DFT results

[HSE06] hexagonal Ti-Zr-In compound TiZrIn (#194) (remark: without LO-TO splitting): highest phonon wavenumber at q = 0 (without LO–TO splitting) = 243 cm-1
[PBEsol] monoclinic AuCdGaTe₃ (gold cadmium gallium telluride) (#8) (remark: without LO-TO splitting): highest phonon wavenumber at q = 0 (without LO–TO splitting) = 209 cm-1
[PET-OMat-S (machine-learned potential)] monteponite (cadmium oxide), under uniaxial strain of -2.4% in the [001] direction (remark: without LO-TO splitting): highest phonon wavenumber at q = 0 (without LO–TO splitting) = 298 cm-1; vs measured: unstrained CdO (rocksalt, Fm-3m): highest zone-centre phonon 262 cm⁻¹ (infrared measurements)
[PBEsol] Mg3ZnGe8 (R-3m) (remark: without LO-TO splitting): highest phonon wavenumber at q = 0 (without LO–TO splitting) = 279 cm-1